Computed values

| compound | symmetry | case | experimental value | method | remark | result |
|---|---|---|---|---|---|---|
| ordered WS0.5Se0.5Te | P3m1 | neutral sulfur vacancy (VS), 24-atom simulation cell | - | TPSSh | doubtful | computed widest gap near the Fermi level 0.378 eV; computed gap between filled and empty levels 0.378 eV |
| post-perovskite MgSiO3 | - | beryllium-for-magnesium substitution (BeMg), 1 out of 6 | undoped MgSiO3 (enstatite, Pbca): band gap = 8.8 eV (300 K, normal-incidence specular reflectance) | DFT (LDA) | - | computed widest gap near the Fermi level 4.877 eV; computed gap between filled and empty levels 4.877 eV |
| CdSnSCl2 | Cmcm | - | CdSnSCl2 (orthorhombic): band gap = 2.87 eV | r²SCAN0 | - | computed widest gap near the Fermi level 4.459 eV; computed gap between filled and empty levels 4.459 eV |
| CaO | - | indium-for-calcium substitution (InCa), 1 out of 27 | undoped CaO (Fm-3m): band gap = 7.0 eV | HSEsol | - | computed widest gap near the Fermi level 3.384 eV; computed gap between filled and empty levels 1.036 eV; net spin moment of the cell 1 μB; largest spin moment on one atom 0.274 μB |
| CdI2-type NiO2 | - | phosphorus-for-nickel substitution (PNi), 1 out of 9 | - | r²SCAN+D3(BJ) | - | computed widest gap near the Fermi level 1.303 eV; computed gap between filled and empty levels 0.000 eV |
| Y3Sc5N8 | C2/m | - | - | r²SCAN+D3(BJ)-ATM | - | computed widest gap near the Fermi level 0.398 eV; computed gap between filled and empty levels 0.398 eV |
| RbMgBi | P4/nmm | antimony-for-bismuth substitution (SbBi), 1 out of 8 | - | evGW0@PBEsol | - | computed widest gap near the Fermi level 0.827 eV; computed gap between filled and empty levels 0.827 eV |
| chalcopyrite ZnSnP2 | - | - | band gap = 1.66 eV | HSEsol | - | computed widest gap near the Fermi level 1.613 eV; computed gap between filled and empty levels 1.613 eV |
| InAl2NP2 | Imm2 | neutral indium vacancy (VIn), 30-atom simulation cell | - | hybrid DFT (HSE06) | - | computed widest gap near the Fermi level 1.145 eV; computed gap between filled and empty levels 0.511 eV; net spin moment of the cell 1 μB; largest spin moment on one atom 0.351 μB |
| CaZrF6 | Cmme | strontium-for-calcium substitution (SrCa), 1 out of 4 | - | HISS | - | computed widest gap near the Fermi level 9.790 eV; computed gap between filled and empty levels 9.790 eV |
| ZnPSeS2 | - | neutral selenium-on-sulfur antisite defect (SeS) in a sheet, 30-atom simulation cell | - | DFT-PBEsol | - | computed widest gap near the Fermi level 1.827 eV; computed gap between filled and empty levels 1.827 eV |
| Rb2MnSe2 | Ibam | neutral rubidium interstitial (Rb_i), 30-atom simulation cell | - | hybrid DFT (HSE06) | not the ground state; doubtful: the moment doesn't fit the electron count, so bands are partly filled on this k-mesh | computed widest gap near the Fermi level 2.439 eV; computed gap between filled and empty levels 0.000 eV; net spin moment of the cell 29.5 μB; largest spin moment on one atom 4.458 μB |